Computed values

- BaMg₂O₃ [Cmc2₁]: DFT-HSE06 calculated Eg 5.09 eV
- BaBeFO₄P [Cc]: an optimally tuned hybrid with spin-orbit coupling calculated Eg 10.14 eV
- chalcopyrite AgGaSe2 [I-42d]: DFT-HSE06 calculated Eg 1.40 eV [experimental value: band gap 1.7 eV (optical absorption edge)]
- AgCuHgS₄Sn [I4̄]: DFT-HSE06 calculated Eg 0.75 eV
- Co2As [Amm2]: DFT-r2SCAN calculated Eg 0.00 eV
- AgAl₂CuSe₄ [I4̄2m]: DFT-HSE06 calculated Eg 1.76 eV
- AlF₆Gd [Fm3̄m]: DFT-HSE06 calculated Eg 9.37 eV
- BeP₂Sn [I4̄2d]: DFT-HSE06 calculated Eg 1.62 eV
- rock-salt magnesium monosulfide [Fm3̄m]: GW (G0W0@HSE06) calculated Eg 4.96 eV
- CaMn₂O₆Sn [P4₂/n]: r²SCAN+U calculated Eg 0.00 eV
- IrO₄Ti [Cmmm]: DFT-r2SCAN calculated Eg 0.00 eV
- pilsenite (Bi4Te3) [R-3m]: rev-vdW-DF2 calculated Eg 0.00 eV
- Cs2Ca3Br8 [C2/m]: DFT-HSE06 calculated Eg 5.68 eV
- lanthanum zirconium oxide (La₂Zr₂O₇) [Fd3̄m]: G0W0 with spin-orbit coupling calculated Eg 6.02 eV
- SmHI2 [P63/mmc]: DFT-HSE06 (remark: 4f levels left out) calculated Eg 3.60 eV
- O₂Sb₂Sr₅ [Ima2]: r²SCAN0 calculated Eg 2.84 eV
- BBrMg₂N₂ [C2/c]: DFT-HSE06 calculated Eg 4.61 eV
- Ca[B(OH)₄]₂·2H₂O [P2/c]: DFT-HSE06 calculated Eg 7.52 eV
- hexagonal GaO₃Y [P6₃cm]: G0W0 with spin-orbit coupling calculated Eg 5.36 eV
- beta-tellurium(VI) oxide: DFT-HSE06 calculated Eg 3.02 eV [experimental value: band gap 3.25 eV (VF3-type rhombohedral (phase I, beta-TeO3), powder)]
- aluminum fluoride oxide (AlOF) [Pnma]: DFT-HSE06 calculated Eg 7.46 eV
- BiCl3 [R3m]: DFT-HSE06 calculated Eg 4.62 eV
- AsMnNi [Pnma]: DFT-r2SCAN calculated Eg 0.00 eV
- Mg₄N₄Ti [P1̄]: DFT-r2SCAN calculated Eg 2.23 eV